Calculated properties

TiNi3Te5 (P21/m) | r2SCAN+rVV10 | mean atomic volume: 22.9 Å³/atom
IrIn2O5 (P-1) | r2SCAN | mean atomic volume: 12.5 Å³/atom
Au6AlP3 (P-1) | r2SCAN+rVV10 | mean atomic volume: 18.0 Å³/atom
InNaTe2 (I-42d) | r2SCAN+rVV10 | mean atomic volume: 37.2 Å³/atom [measured: InNaTe2 (I4/mcm): volume = 31.53 Å³/atom (diffraction)]
SnMg4B2 (Amm2) | r2SCAN | mean atomic volume: 16.7 Å³/atom
Mg3FeInN4 (P21/c) | r2SCAN | mean atomic volume: 12.1 Å³/atom
WHgI6 (P-1) | r2SCAN+rVV10 | mean atomic volume: 39.6 Å³/atom
BiZn2Au (P21/m) | r2SCAN+rVV10 | mean atomic volume: 20.4 Å³/atom
Cu3Ni (Cmmm) | r2SCAN | mean atomic volume: 11.2 Å³/atom
ordered BaSn0.5Ge0.5O3 (R-3m) | r2SCAN | mean atomic volume: 13.4 Å³/atom
CuRh2Mo (P4/mmm) | r2SCAN | mean atomic volume: 13.6 Å³/atom
SrLa2CoO6 (Cmcm) | r2SCAN+U | mean atomic volume: 15.6 Å³/atom
GaInGe2Te (Imma) | r2SCAN+rVV10 | mean atomic volume: 27.9 Å³/atom
Ru3VHf2 (P-3m1) | r2SCAN | mean atomic volume: 15.8 Å³/atom
SnCrSrAs2 (R3m) | r2SCAN | mean atomic volume: 25.6 Å³/atom
Ni2Co10Fe3ThLa2 (C2) | r2SCAN | mean atomic volume: 14.7 Å³/atom